DFT results

Within hybrid DFT (HSE06), PbYZr (P4/nmm, No. 129) is found to have a volume of 26.8 Å³/atom. Within DFT (PBEsol), Be2Hg5Te7 (R3m) is found to have a bulk modulus of 45 GPa. Within DFT (r2SCAN), Ir2Nd (Fd-3m, No. 227) is found to have a formation energy of -0.73 eV/atom. In the lab, it shows a formation enthalpy of -202.8 kJ/mol, or -0.7006 eV/atom (powder, direct synthesis calorimetry). CoNi4Pd (F-43m, No. 216) was studied in DFT (r2SCAN), where its bulk modulus equals 138 GPa. AlFe9Zn2 (P-3m1, No. 164) was studied in hybrid DFT (HSE06), where its density of states within about 0.4 eV of the Fermi level equals 0.467 states/eV per atom, its spin polarisation near the Fermi level equals -44.97 %, its largest spin moment on one atom equals 3.102 μB and its energy of mixing from Fe3Zn and Fe3Al in the Pm-3m structure equals 3.488 meV/atom. AsLiSr (P4/nmm, No. 129) was studied in SOGGA (remark: doubtful), where its hole mass (harmonic mean over directions) equals 0.236 m_e. Within PBEsol+DMFT, Ge6Ta2Ti (C222, No. 21) is found to have a largest lasting moment of a d shell in the paramagnet of 0.076 μB, a largest instantaneous moment of a d shell of 1.630 μB and a mass enhancement of the quasiparticles of 1.041. CsLiTe (P-6m2, No. 187) was studied in DFT (PBEsol), where its volume equals 36.1 Å³/atom.